cubic Ca3AsCl3 (Pm-3m), neutral native chlorine interstitial (Cl_i), 28 atoms per supercell / DFT-r2SCAN / calculated widest gap near the Fermi level 2.474 eV / calculated gap between filled and empty levels 0.000 eV
monoclinic GeSi2O6 (C2), gallium substitutional on silicon (Ga_Si), 25% Ga-doped / PBE0@PBE / calculated widest gap near the Fermi level 5.395 eV / calculated gap between filled and empty levels 0.813 eV / net spin moment of the cell 1 μB / largest spin moment on one atom 0.142 μB
AgAuY2O4 (P-6m2) / DFT (LDA) / calculated widest gap near the Fermi level 2.458 eV / calculated gap between filled and empty levels 2.458 eV
Pb3ZrTi2O9 (Cmm2) / optB86b-vdW / calculated widest gap near the Fermi level 2.201 eV / calculated gap between filled and empty levels 2.201 eV
orthorhombic TiO2 (Pnma) / DFT-PBE / calculated widest gap near the Fermi level 2.919 eV / calculated gap between filled and empty levels 2.919 eV; vs experimental value: TiO2 (phase not stated): band gap 3.0 eV (bulk)
trigonal Cd6S3SeTe2 (P3m1), iodine substitutional on tellurium (I_Te) (site 1 of 2), sublattice concentration 1/6 / r2SCAN+D3(BJ) / calculated widest gap near the Fermi level 0.213 eV / calculated gap between filled and empty levels 0.000 eV
triclinic Na4SnO3 (P1), neutral vacant oxygen site (Va_O) (site 2 of 3), 32 atoms per supercell / DFT (LDA) / calculated widest gap near the Fermi level 1.235 eV / calculated gap between filled and empty levels 0.485 eV
orthorhombic SnGeO4 (Cmmm), neutral vacant oxygen site (Va_O) (next to 1 Ge and 2 Sn), 24 atoms per supercell / PBE+D3(BJ) / calculated widest gap near the Fermi level 1.339 eV / calculated gap between filled and empty levels 1.339 eV
tetragonal Ba3AlNbO7 (I4mm) / DFT-PBEsol / calculated widest gap near the Fermi level 0.207 eV / calculated gap between filled and empty levels 0.207 eV
rhombohedral K4SeTe (R-3m) / rSCAN / calculated widest gap near the Fermi level 2.418 eV / calculated gap between filled and empty levels 2.418 eV
zinc-blende AlP (F-43m) / DFT-PBE / calculated widest gap near the Fermi level 1.629 eV / calculated gap between filled and empty levels 1.629 eV; vs experimental value: band gap 2.5 eV
hexagonal Ge3Si3N8 (P-6), neutral silicon-on-germanium antisite (Si_Ge), 28 atoms per supercell / PBEsol+D3(BJ) / calculated widest gap near the Fermi level 3.371 eV / calculated gap between filled and empty levels 3.371 eV
rhombohedral ZnSnO3 (R32), nitrogen substitutional on oxygen (N_O) (site 2 of 2), sublattice concentration 1/24 / MS2 / calculated widest gap near the Fermi level 1.022 eV / calculated gap between filled and empty levels 1.022 eV; vs experimental value: ZnSnO3 (phase not stated): band gap 3.5 eV (1e+20 carriers per cm³)
GeSi3 (R3m), P substituting for Si (next to 3 Ge and 1 Si), under +1.5% of biaxial strain in the (0001) plane ({111} on the underlying cubic axes), 1 in 21 / DFT-PBEsol (remark: doubtful: the k-points may have missed a band edge, or a crossing of bands) / calculated widest gap near the Fermi level 0.431 eV
orthorhombic WMo3Se2Te6 (Imm2), arsenic substitutional on selenium (As_Se), sublattice concentration 1/4 / WC / calculated widest gap near the Fermi level 0.431 eV / calculated gap between filled and empty levels 0.000 eV
orthorhombic HfZr3O8 (Amm2) / PBE0@PBE / calculated widest gap near the Fermi level 6.895 eV / calculated gap between filled and empty levels 6.895 eV